DFT results

PBEsol gives orthorhombic Ru3Ir (Pmm2) (+1.5% biaxial strain in the (001) plane) (remark: doubtful) an average band velocity magnitude at EF of 5.206 10⁵ m/s. r2SCAN predicts that an isolated sheet of VReSe2S2 (+1% uniaxial strain in its plane, at right angles to a shortest lattice vector, other dimensions held) has a computed lowest direct bandgap of 1.240 eV. PBE gives B2 CuZn (at 7.5 GPa) (remark: without LO-TO splitting) a highest phonon wavenumber at q = 0 (without LO–TO splitting) of 221 1/cm. In experiments on BeF2 (P6222), the volume is 12.43 Å³/atom (diffraction). PBE predicts that cubic beryllium fluoride (Fm-3m) has a volume of 7.9 Å³/atom.